Calculations on Fe3Co2NiSn6 in Cmmm with MACE-MPA-0 (machine-learned potential) yield a formation energy per atom of -0.08 eV atom⁻¹.
With PW91, we obtain for the BiTaTe₄ (100) surface in No. 31 (t_film = 7.8 Å) (remark: doubtful: it includes the strain energy of another functional's geometry) a specific surface energy of 0.16 J/m2.
Calculations on an ultrathin sheet of WMoSe₄ in No. 12 (1L nanosheet) with DFT (LDA) yield an electron affinity χ of 4.08 eV.
Calculations on a neutral Y antisite on the Tl site (YTl) in antiperovskite Y₃TlC (40-atom supercell) with DFT (LDA) yield a calculated ε(lowest unoccupied) − ε(highest occupied) of 0.000 eV.
With DFT-PBEsol, we obtain for the OsSnS (100) surface in No. 31 (t_film = 4.6 Å) a ⟨d_NN⟩ of 2.379 Å, a z_max − z_min of the slab's atomic positions of 3.336 Å and a shortest interatomic distance of 2.232 Å.
With AM05+U, we obtain for BaSrMnSnO₆ in No. 156 (remark: doubtful: the cell and its end members may not have kept one structure) a ΔE_mix vs. P3̄m1 Ba₂MnSnO₆ and P3̄m1 Sr₂MnSnO₆ of 5.572 meV/atom.
Calculations on the RuCuAl₄ (100) surface in No. 97 (t_film = 6.0 Å) with DFT-PBE yield a specific surface energy of 1.62 J/m2.
Calculations on the (110) surface of zinc-blende AlAs in F-43m (10.1 Å film) with DFT-PBEsol yield a calculated direct gap E_g,dir of 1.261 eV. When bulk AlAs (F-43m) is measured, the smallest direct gap is 3.02 eV (at room temperature).
With DFT (LDA), we obtain for Al₂SSe in No. 187 a C33 of 36.98 GPa, a C44 of 8.09 GPa and a max. Γ phonon freq. (computed cell) of 487.1 cm⁻¹.
Calculations on a (111) film of CdF2 (about 10 Å thick, with Cl for the outermost F) with HSE06@PBE yield a calculated band-gap energy of 4.14 eV.
Calculations on Sb3GaSeS3Te2 in Cm with r2SCAN+D3(BJ) yield a directionally averaged hole effective mass (harmonic mean) of 0.576 mₑ and a ΔE_mix vs. Cm Sb₃GaSe₄Te₂ and Cm Sb₃GaS₄Te₂ of 13.28 meV/atom.
Calculations on an ultrathin sheet of PtS₂ in No. 164 (2-layer slab) with rev-vdW-DF2 yield a cleavage energy of 0.43 J/m2.
Calculations on a neutral O vacancy in α-cristobalite SiO2 in P41212 (24-atom cell) with DFT-PBE yield an average outward breathing displacement of the defect's nearest neighbours of -0.304 Å and a max. displacement of host atoms of 0.783 Å.
With DFT-PBE, we obtain for a substitutional N impurity at the O site (NO) (site 3 of 4) in LiScBi₂O₇ in No. 5 (dopant: N, 4.76%) a lattice parameter a of 7.288 Å, a b-axis lattice constant of 7.954 Å, a c lattice constant of 5.445 Å, an average distance from the impurity site to the 2 nearest atoms of 2.213 Å and a relative change in volume per atom of 0.663 %.
With MACE-MPA-0 (machine-learned potential), we obtain for Ti3CrN4 in Pm-3m an incompressibility of 226 GPa.
With PET-MAD-S 1.6+D3(BJ) (machine-learned potential), we obtain for Sb₂S₃ in No. 62 a cell volume per atom of 24.5 Å³/atom. When it is measured, the volume is 24.36 Å³/atom (diffraction).
Calculations on the In₃AlP₄ (010) surface in No. 8 (t_film = 4.1 Å) with HSE06@PBE yield a calculated direct gap E_g,dir of 2.692 eV. As measured, In3AlP4 (alloy, P63mc) has a band gap of 2.05 eV (nanostructure, 300 K, cathodoluminescence).
With rev-vdW-DF2, we obtain for TaMoSe₂Te₂ in No. 156 ((0001) biaxial strain, ε_∥ = +1.2%) a lattice parameter a of 3.531 Å and a c lattice constant of 13.44 Å.
With DFT-HSE06, we obtain for an ultrathin sheet of GaSBr an ionization potential of 6.91 eV.
With WC, we obtain for a (110) thin film of MgRh (approx. thickness 11 Å, Ir instead of the outermost Rh) an electronic density of states near the Fermi level (within about 0.2 eV) of 0.943 states/eV per atom.
Calculations on a neutral vacancy on the As sublattice (VAs) in CaMgAsBr in No. 25 (32 atoms per supercell, pure elements as reference) with PET-OMat-S (machine-learned potential) yield a defect formation enthalpy ΔH_f of 2.76 eV.
Calculations on Ta₂NbTe₆ in No. 12 with DFT-PBEsol yield a lattice parameter a of 14.59 Å, a b-axis lattice constant of 3.607 Å, a c lattice constant of 9.330 Å, a theoretical density of 8.826 g/cc, a ⟨d_NN⟩ of 2.729 Å and an angle between the a and c axes of the conventional cell of 110.7 deg.
With DFT-PBE, we obtain for FeCo₂Pd in No. 99 (remark: without LO-TO splitting) a top zone-centre optical mode of 266 cm⁻¹.
Calculations on the Nb₂AsP (010) surface in No. 44 (t_film = 5.1 Å) with DFT-PBE yield an electronic density of states near the Fermi level (within about 0.2 eV) of 0.909 states/eV per atom.
With DFT-PBEsol, we obtain for the CrFe₄ (100) surface in No. 12 (t_film = 11.4 Å) a calculated band-gap energy of 0.00 eV.
Calculations on CoAg₂Al₃ in No. 156 with DFT (LDA) yield an electronic density of states near the Fermi level (within about 0.4 eV) of 0.492 states/eV per atom, a spin polarization near the Fermi level of -13.17 % and a maximum local spin moment of 0.433 μ_B.
With DFT-PBE, we obtain for Ti₃Pt₂NiGe₃ in No. 119 a C13 of 121.0 GPa, a C33 of 215.3 GPa, a C44 of 83.79 GPa, a VRH Poisson's ratio of 0.310, an isotropic aggregate V_P of 5.165 km/s and a polycrystalline shear wave velocity of 2.712 km/s.
With DFT-PBEsol, we obtain for a neutral vacancy on the Ge sublattice (VGe) in chalcopyrite ZnGeAs₂ (32 atoms per supercell, pure elements as reference) a defect formation enthalpy ΔH_f of 2.91 eV.
Calculations on a neutral N interstitial in Zr3CN in R3c (30-atom cell) with DFT-r2SCAN yield a max. displacement of host atoms of 0.138 Å.
Calculations on the HgSO₄ (100) surface in No. 31 (t_film = 6.6 Å) with DFT-PBE (remark: doubtful: it includes the strain energy of another functional's geometry) yield a specific surface energy of 0.24 J/m2.
With DFT-PBE, we obtain for a substitutional Hg impurity at the Ga site (HgGa) in CoCuGaAs in No. 31 (site fraction 1/8) an electronic density of states near the Fermi level (within about 0.4 eV) of 0.450 states/eV per atom.
With DFT (LDA), we obtain for the PbGeSSe (100) surface in No. 31 (t_film = 4.1 Å) an electron affinity χ of 4.04 eV.